Computed values

With MEAM (force field), we obtain for cubic CuZr [Pm-3m, cubic] (+4.5% strain applied along the [111] axis) (remark: without LO-TO splitting) a maximum zone-center phonon frequency (no LO-TO splitting) of 190 cm-1.
With DFT (PBEsol), we obtain for Na2ScRuO6 [Fm-3m] (remark: without LO-TO splitting) a maximum zone-center phonon frequency (no LO-TO splitting) of 851 cm-1.
Calculations on Cr3As2O8 [P-1] with MACE-MPA-0 (machine-learned potential) (remark: not the ground state; without LO-TO splitting) yield a maximum zone-center phonon frequency (no LO-TO splitting) of 841 cm-1.
Calculations on tetragonal BaIn2O4 [I4/mmm, tetragonal] with MACE-MPA-0+D3(BJ) (machine-learned potential) (remark: without LO-TO splitting) yield a maximum zone-center phonon frequency (no LO-TO splitting) of 648 cm-1.
Calculations on Pb3In2O5Se [P4/mmm] with DFT (PBEsol) (remark: without LO-TO splitting) yield a maximum zone-center phonon frequency (no LO-TO splitting) of 665 cm-1.
With HSE06 hybrid DFT, we obtain for cubic TiIn7 [Fm-3m, cubic] (remark: without LO-TO splitting) a maximum zone-center phonon frequency (no LO-TO splitting) of 140 cm-1.
Calculations on trigonal Cd3HgSSe3 [P3m1, trigonal] with r2SCAN meta-GGA (remark: without LO-TO splitting) yield a maximum zone-center phonon frequency (no LO-TO splitting) of 268 cm-1.
With MACE-MPA-0 (machine-learned potential), we obtain for orthorhombic Cu3Ag2Zn [Cmmm, orthorhombic] (remark: doubtful: it relaxed to a cell whose proportions differ from the given one's by over 8%; without LO-TO splitting) a maximum zone-center phonon frequency (no LO-TO splitting) of 197 cm-1.
Calculations on trigonal GaAl3N2P2 [P3m1, trigonal] with MACE-MPA-0 (machine-learned potential) (remark: without LO-TO splitting) yield a maximum zone-center phonon frequency (no LO-TO splitting) of 651 cm-1.
With PET-OMat-S (machine-learned potential), we obtain for monoclinic CuTi2Te4 [C2/m, monoclinic] (remark: without LO-TO splitting) a maximum zone-center phonon frequency (no LO-TO splitting) of 250 cm-1.
Calculations on cubic MnRuFeAl [F-43m, cubic] with r2SCAN meta-GGA (remark: not the ground state; doubtful; without LO-TO splitting) yield a maximum zone-center phonon frequency (no LO-TO splitting) of 321 cm-1.
With rVV10, we obtain for monoclinic C4H12Br4CuN2 [C2/c, monoclinic] (under an applied pressure of 3 GPa) (remark: without LO-TO splitting) a maximum zone-center phonon frequency (no LO-TO splitting) of 3140 cm-1.
Calculations on tetragonal Mn5PtNi2 [I4/mmm, tetragonal] with PET-OMat-S (machine-learned potential) (remark: without LO-TO splitting) yield a maximum zone-center phonon frequency (no LO-TO splitting) of 253 cm-1.
With HSE06 hybrid DFT, we obtain for Mo3InC2 [P63/mmc] (remark: without LO-TO splitting) a maximum zone-center phonon frequency (no LO-TO splitting) of 623 cm-1.
With rVV10, we obtain for SrPb2Br6 [R-3m] (remark: without LO-TO splitting) a maximum zone-center phonon frequency (no LO-TO splitting) of 165 cm-1.
Calculations on rhombohedral MgLa2SiO6 [R-3, rhombohedral] with MACE-MPA-0 (machine-learned potential) (remark: without LO-TO splitting) yield a maximum zone-center phonon frequency (no LO-TO splitting) of 705 cm-1.
With SevenNet-l3i5 (machine-learned potential), we obtain for tetragonal Fe3CoPt4 [P4/mmm, tetragonal] (remark: without LO-TO splitting) a maximum zone-center phonon frequency (no LO-TO splitting) of 259 cm-1.
With HSE06 hybrid DFT, we obtain for rock-salt ScP [Fm-3m, cubic] (remark: without LO-TO splitting) a maximum zone-center phonon frequency (no LO-TO splitting) of 301 cm-1.
Calculations on tetragonal Li2SnGeSe4 [I-42m, tetragonal] with PET-OMat-S (machine-learned potential) (remark: without LO-TO splitting) yield a maximum zone-center phonon frequency (no LO-TO splitting) of 354 cm-1.
Calculations on trigonal CdHg3Zn4S8 [P3m1, trigonal] with SevenNet-0 (machine-learned potential) (remark: without LO-TO splitting) yield a maximum zone-center phonon frequency (no LO-TO splitting) of 300 cm-1.
Calculations on tetragonal Ni5Sn2 [P4/mmm, tetragonal] with DFT (PBEsol) (remark: without LO-TO splitting) yield a maximum zone-center phonon frequency (no LO-TO splitting) of 262 cm-1.
Experimentally, ZrW2O8 (P213) has a highest zone-centre phonon of 1030 cm⁻¹ (powder, 298 K, Raman). Calculations on trigonal ZrW2O8 [P-3m1, trigonal] with MACE-MPA-0+D3(BJ) (machine-learned potential) (remark: without LO-TO splitting) yield a maximum zone-center phonon frequency (no LO-TO splitting) of 988 cm-1.
Calculations on orthorhombic Sn4PbSi3 [Amm2, orthorhombic] with GFN1-xTB (tight binding) (remark: without LO-TO splitting) yield a maximum zone-center phonon frequency (no LO-TO splitting) of 398 cm-1.
With MACE-MPA-0 (machine-learned potential), we obtain for WRu3FeSi5 [P4mm] (remark: without LO-TO splitting) a maximum zone-center phonon frequency (no LO-TO splitting) of 398 cm-1.